Simulation summary

FeGa3 (P42/mnm); r2SCAN; lattice constant a 6.185 Å; lattice constant c 6.495 Å [observed: a = 6.253, c = 6.546 Å (1.5 K, neutron powder diffraction)]
ZrGeTe4 (Cmc21); OFR2; lattice constant a 3.984 Å; lattice constant b 16.182 Å; lattice constant c 10.987 Å [observed: a = 3.986, b = 15.95, c = 11.021 Å (orthorhombic layered, single crystal XRD, on the paper's own axes)]
defect chalcopyrite HgIn2Te4; HSEsol; lattice constant a 6.244 Å; lattice constant c 12.360 Å [observed: a = 6.186, c = 12.37 Å (defect chalcopyrite, 298 K, structure assignment marked uncertain)]
BiMn2O5 (Pbam); optB86b-vdW; lattice constant a 7.476 Å; lattice constant b 8.591 Å; lattice constant c 5.728 Å [observed: a = 7.54, b = 8.534, c = 5.766 Å (diffraction, on the paper's own axes)]
cubic GaV4Se8; PBE+D3; lattice constant a 10.063 Å [observed: a = 10.141 Å (cubic lacunar spinel, powder, 300 K, x-ray diffraction)]
ilmenite FeTiO3; AM05; lattice constant a 5.020 Å; lattice constant c 13.898 Å [observed: a = 5.08, c = 14.04 Å]
PbCu2O2 (C2/c); vdW-DF3-opt2; lattice constant a 8.158 Å; lattice constant b 8.320 Å; lattice constant c 6.077 Å; cell angle β 132.73 degrees [observed: a = 8.223, b = 8.289, c = 6.015 Å (diffraction, on the paper's own axes)]
B2 YAu (Pm-3m); LDA; lattice constant a 3.515 Å [observed: a = 3.559 Å (CsCl type, 298 K)]
δ-NaAsSe2; r2SCAN+D4; lattice constant a 5.825 Å; lattice constant b 24.172 Å; lattice constant c 11.862 Å [observed: a = 5.83, b = 24.27, c = 11.82 Å (diffraction, on the paper's own axes)]
alpha-YAl3; PBE+D3; lattice constant a 6.183 Å; lattice constant c 4.579 Å [observed: a = 6.299, c = 4.584 Å (hexagonal, low-temperature)]
KBaB5O9 (P21/c); r2SCAN0; lattice constant a 6.661 Å; lattice constant b 14.465 Å; lattice constant c 8.459 Å; cell angle β 104.56 degrees
SeCl4 (C2/c); revTPSS (remark: it relaxed far from the starting structure); lattice constant a 19.622 Å; lattice constant b 10.493 Å; lattice constant c 18.318 Å; cell angle β 116.62 degrees
cementite (Fe3C) (Pnma); LAK; lattice constant a 5.302 Å; lattice constant b 6.553 Å; lattice constant c 4.766 Å [observed: a = 5.09 Å (oP16, on the paper's own axes)]
hexagonal MgB2; rVV10; lattice constant a 3.076 Å; lattice constant c 3.517 Å [observed: a = 3.083, c = 3.521 Å (AlB2 type)]
CsCl-type RuGa; vdW-DF-cx; lattice constant a 2.997 Å [observed: a = 3.01 Å (CsCl type)]
TlBiTe2 (R-3m); rev-vdW-DF2; lattice constant a 4.550 Å; lattice constant c 23.540 Å [observed: a = 4.526, c = 23.12 Å (X-ray diffraction)]
BaEr2ZnO5 (Pnma); HSEsol; lattice constant a 12.104 Å; lattice constant b 5.606 Å; lattice constant c 6.939 Å [observed: a = 12.298, b = 5.694, c = 7.045 Å (diffraction, on the paper's own axes)]
NiCr2O4 (Fd-3m); AM05; lattice constant a 8.189 Å [observed: a = 8.316 Å (spinel)]
CdI2-type TiTe2; revPBE+D3; lattice constant a 3.658 Å; lattice constant c 6.269 Å [observed: a = 3.77, c = 6.51 Å (CdI2 type (C6))]
SrB4O7 (Pmn21); r2SCAN+D3; lattice constant a 10.684 Å; lattice constant b 4.416 Å; lattice constant c 4.226 Å [observed: a = 10.724, b = 4.447, c = 4.239 Å (diffraction, on the paper's own axes)]
Ba2BiInS5 (Cmc21); vdW-DF3-opt2; lattice constant a 4.175 Å; lattice constant b 18.301 Å; lattice constant c 12.711 Å [observed: a = 4.253, b = 18.252, c = 12.685 Å (293 K, diffraction, on the paper's own axes)]
CoGa3 (P42/mnm); PBEsol; lattice constant a 6.168 Å; lattice constant c 6.362 Å [observed: a = 6.26, c = 6.48 Å (CoGa3 type, tP16)]
spinel-type K2Hg(CN)4; rev-vdW-DF2; lattice constant a 12.805 Å [observed: a = 12.79 Å (H1_1 (spinel type), diffraction)]
rock-salt TmAs; SCAN; lattice constant a 5.696 Å [observed: a = 5.711 Å (diffraction)]
NiPS3 (C2/m); revTPSS (remark: it relaxed far from the starting structure); lattice constant a 5.786 Å; lattice constant b 10.023 Å; lattice constant c 8.266 Å; cell angle β 106.12 degrees [observed: a = 5.811, b = 10.089, c = 6.628 Å (monoclinic layered, on the paper's own axes)]
alpha-Ti3AlC2; BEEF-vdW; lattice constant a 3.077 Å; lattice constant c 18.646 Å [observed: a = 3.079, c = 18.589 Å (polycrystal, Rietveld refinement)]
orthorhombic YF3; r2SCAN; lattice constant a 6.378 Å; lattice constant b 6.862 Å; lattice constant c 4.375 Å [observed: a = 6.367, b = 6.858, c = 4.393 Å (orthorhombic beta-YF3 type, 293 K, Pnma setting, X-ray diffraction, on the paper's own axes)]
rock-salt SrSe (Fm-3m); r2SCAN-L; lattice constant a 6.255 Å [observed: a = 6.23 Å (cF8)]
double perovskite Ca2InNbO6; revPBE; lattice constant a 5.601 Å; lattice constant b 5.803 Å; lattice constant c 9.817 Å; cell angle β 124.87 degrees
cubic Laves phase ScNi2; r2SCANh; lattice constant a 6.842 Å [observed: a = 6.926 Å (diffraction)]
YAuGe (P63mc); BLYP; lattice constant a 4.536 Å; lattice constant c 7.592 Å [observed: a = 4.406, c = 7.301 Å (single crystal, 295 K, single-crystal X-ray diffraction)]
demicheleite-(Cl) (BiSCl); r2SCAN+D4; lattice constant a 7.832 Å; lattice constant b 3.994 Å; lattice constant c 10.006 Å [observed: a = 7.7, b = 4, c = 9.87 Å (diffraction, on the paper's own axes)]